hafnium silicate (HfSiO4) (F-43m) (uniaxial strain ∥ [110]: -2.4%) was studied in GW (G0W0@PBE), where its calculated lowest direct bandgap equals 7.007 eV. the zirconium titanium aluminum phosphide ZrTi5AlP2 (Amm2) was studied in PET-OMAD-S (machine-learned potential), where its formation energy per atom equals -0.71 eV per atom. NbAs2 (C2/m) was studied in LC-ωPBE, where its calculated lowest direct bandgap equals 2.703 eV. Within AM05, BaSn3S4 (Cmmm) (remark: doubtful: the gap is so narrow that the bands may be crossed or inverted) is found to have a calculated lowest direct bandgap of 0.041 eV. Within HSE, intermetallic YLu2Sc3Pd6 (Immm) is found to have a DOS within ~0.4 eV of EF of 0.501 states/eV per atom. intermetallic Pt3PdCo4 (P4mm) (spin polarization neglected) was studied in r²SCAN, where its DOS within ~0.2 eV of EF equals 2.221 states/eV per atom. Within LAK, 3R-cuprous aluminate (+2% [0001] uniaxial strain, lateral dimensions fixed) is found to have a calculated band gap of 2.00 eV. Within rVV10, AgInTe2 (Pca21) (remark: doubtful: it includes the strain energy of another functional's geometry) is found to have a formation energy per atom of -0.14 eV per atom. In experiments on AgInTe2 (I-42d), the formation enthalpy is -115.1 kJ/mol (powder, 298 K, solid-state EMF at 420-489 K).